Simulation summary

[r²SCAN] Hg3SSeTe in Imm2, No. 44: unit cell dimension a = 4.425 Å, lattice parameter b = 4.425 Å, lattice parameter c = 18.52 Å, density = 7.697 g/cc, average distance from each atom to its closest neighbor = 2.665 Å
[r²SCAN] BiGa2Sb in P-4m2, No. 115: unit cell dimension a = 4.409 Å, lattice parameter c = 6.252 Å, density = 6.424 g/cc, average distance from each atom to its closest neighbor = 2.689 Å, average bond length from Ga to its 4 closest atoms = 2.703 Å
[r²SCAN] SiSn in P-6m2: unit cell dimension a = 4.232 Å, lattice parameter c = 6.993 Å, density = 4.494 g/cc, average distance from each atom to its closest neighbor = 2.485 Å, distance from tin to the closest atom in its first coordination shell = 2.602 Å, maximum distance from Sn to its first-shell neighbors = 2.838 Å
[r²SCAN] Ag2CdGeSe2Te2 in Fmm2, No. 42: unit cell dimension a = 8.563 Å, lattice parameter b = 8.822 Å, lattice parameter c = 12.40 Å, density = 5.770 g/cc, average distance from each atom to its closest neighbor = 2.556 Å
[r²SCAN] D022 tantalum trialuminide in I4/mmm, No. 139, +1% (001) biaxial strain: unit cell dimension a = 3.874 Å, lattice parameter c = 8.471 Å, density = 6.842 g/cc, average distance from each atom to its closest neighbor = 2.739 Å, distance from aluminum to the closest atom in its first coordination shell = 2.739 Å, maximum distance from Al to its first-shell neighbors = 2.870 Å; vs measured: unstrained TaAl3 (D022, I4/mmm): a = 3.839, c = 8.535 Å; unstrained TaAl3 (I4/mmm): density 7.02 g/cm³ (given as specific gravity)
[r²SCAN] BeFH in I212121, No. 24 (remark: doubtful: two programs disagree under PBEsol): unit cell dimension a = 4.058 Å
[r2SCAN+D3(BJ)] BiAsS in C2/m, at 1 GPa: unit cell dimension a = 5.562 Å, lattice parameter b = 5.509 Å, lattice parameter c = 9.730 Å, density = 7.040 g/cc, average distance from each atom to its closest neighbor = 2.614 Å, mean distance d_avg of the 4 nearest atoms from the S site = 2.807 Å
[HSE] Cs-Sr-Bi compound CsSrBi in P4/nmm, No. 129: unit cell dimension a = 5.796 Å, lattice parameter c = 9.045 Å, density = 4.694 g/cc, average distance from each atom to its closest neighbor = 3.578 Å, average bond length from Sr to its 4 closest atoms = 3.400 Å
[r²SCAN] YRhC2 (yttrium rhodium carbide) in Amm2, No. 38, +1% [010] uniaxial strain: unit cell dimension a = 3.515 Å, lattice parameter b = 4.712 Å, lattice parameter c = 6.454 Å, density = 6.704 g/cc, average distance from each atom to its closest neighbor = 1.870 Å, distance from rhodium to the closest atom in its first coordination shell = 2.070 Å
[r²SCAN] F2LaLu3N2Se2 in Cm, No. 8, +0.5% (010) biaxial strain: unit cell dimension a = 13.32 Å, lattice parameter b = 3.796 Å, lattice parameter c = 9.600 Å, density = 7.744 g/cc, average distance from each atom to its closest neighbor = 2.378 Å, distance from nitrogen to the closest atom in its first coordination shell = 2.169 Å
[HSE] CuInW2O8 (copper indium tungsten oxide) in C2/c, No. 15: unit cell dimension a = 9.698 Å, lattice parameter b = 11.80 Å, lattice parameter c = 4.966 Å, density = 7.880 g/cc, average distance from each atom to its closest neighbor = 1.875 Å, conventional unit-cell parameter β = 91.12 degrees; vs measured: a = 9.658, b = 11.65, c = 4.986 Å (X-ray diffraction, on the paper's own axes)
[r²SCAN] Mg5SSe4 in Immm, No. 71, under 6 GPa: unit cell dimension a = 3.731 Å, lattice parameter b = 5.281 Å, lattice parameter c = 18.67 Å, density = 4.239 g/cc, average distance from each atom to its closest neighbor = 2.616 Å, distance from sulfur to the closest atom in its first coordination shell = 2.568 Å
[r²SCAN] Y3CuSnS7 (yttrium copper tin sulfide) in P63, No. 173: unit cell dimension a = 9.737 Å, lattice parameter c = 6.259 Å, density = 4.352 g/cc, average distance from each atom to its closest neighbor = 2.415 Å, distance from copper to the closest atom in its first coordination shell = 2.212 Å, maximum distance from Cu to its first-shell neighbors = 2.212 Å; vs measured: a = 9.67 Å (hexagonal), density 4.468 g/cm³ (hexagonal, calculated from X-ray cell)
[r²SCAN] ScGa2AlN4 (scandium gallium aluminum nitride) in P3m1, No. 156, -4.5% (0001) biaxial strain: unit cell dimension a = 3.095 Å, lattice parameter c = 10.78 Å, density = 4.965 g/cc, average distance from each atom to its closest neighbor = 1.911 Å, distance from nitrogen to the closest atom in its first coordination shell = 1.869 Å, maximum distance from N to its first-shell neighbors = 2.129 Å
[r²SCAN] Rb3TlCl4 in I4/mmm: unit cell dimension a = 6.562 Å, lattice parameter c = 13.12 Å, density = 3.541 g/cc, average distance from each atom to its closest neighbor = 3.264 Å, average bond length from Rb to its 6 closest atoms = 3.286 Å
[r²SCAN] In6GaP3As4 in R3m: unit cell dimension a = 4.213 Å, lattice parameter c = 72.35 Å, density = 5.156 g/cc, average distance from each atom to its closest neighbor = 2.550 Å
[r²SCAN] Ba2Sb (barium antimonide) in I4/mmm, No. 139: unit cell dimension a = 5.233 Å, lattice parameter c = 19.04 Å, density = 5.050 g/cc, average distance from each atom to its closest neighbor = 3.577 Å, average bond length from Sb to its 9 closest atoms = 3.707 Å; vs measured: a = 5.22, c = 18.46 Å (La2Sb type, X-ray diffraction), density 5.23 g/cm³ (La2Sb type, X-ray diffraction)
[r²SCAN] Ge2PbSi in C2/m, No. 12, +2% [010] uniaxial strain: unit cell dimension a = 13.94 Å, lattice parameter b = 4.229 Å, lattice parameter c = 7.256 Å, density = 5.998 g/cc, average distance from each atom to its closest neighbor = 2.487 Å, distance from silicon to the closest atom in its first coordination shell = 2.395 Å
[r²SCAN] NiCuP2 (nickel copper phosphide) in P-3m1, No. 164: unit cell dimension a = 3.546 Å, lattice parameter c = 4.877 Å, density = 5.759 g/cc, average distance from each atom to its closest neighbor = 2.325 Å, average bond length from Ni to its 8 closest atoms = 2.325 Å
[r²SCAN] HfMoGe (hafnium molybdenum germanide) in Pnma, No. 62, +1% [010] uniaxial strain: unit cell dimension a = 6.948 Å, lattice parameter b = 3.566 Å, lattice parameter c = 8.295 Å, density = 11.22 g/cc, average distance from each atom to its closest neighbor = 2.629 Å, distance from hafnium to the closest atom in its first coordination shell = 2.756 Å
[r²SCAN] BaSiO3 in P212121: unit cell dimension a = 4.589 Å, lattice parameter b = 5.617 Å, lattice parameter c = 12.48 Å, density = 4.408 g/cc, average distance from each atom to its closest neighbor = 1.819 Å; vs measured: a = 4.58, b = 5.611, c = 12.431 Å (XRD, on the paper's own axes), density 4.399 g/cm³ (orthorhombic, 298 K)
[r²SCAN] CuAu-ordered GaInP2 in P-4m2, No. 115: unit cell dimension a = 4.001 Å, lattice parameter c = 5.713 Å, density = 4.475 g/cc, average distance from each atom to its closest neighbor = 2.425 Å, distance from gallium to the closest atom in its first coordination shell = 2.390 Å, maximum distance from Ga to its first-shell neighbors = 2.390 Å
[r²SCAN] Ni-Au-Sn compound Ni2AuSn2 in P3m1, No. 156, under 6 GPa: unit cell dimension a = 4.228 Å, lattice parameter c = 5.240 Å, density = 11.29 g/cc, average distance from each atom to its closest neighbor = 2.545 Å, distance from nickel to the closest atom in its first coordination shell = 2.469 Å, maximum distance from Ni to its first-shell neighbors = 2.780 Å
[r²SCAN] Ca-Zr-Bi compound CaZrBi2 in R-3m, No. 166: unit cell dimension a = 4.310 Å, lattice parameter c = 22.40 Å, density = 7.593 g/cc, average distance from each atom to its closest neighbor = 3.067 Å, distance from bismuth to the closest atom in its first coordination shell = 3.021 Å, maximum distance from Bi to its first-shell neighbors = 3.206 Å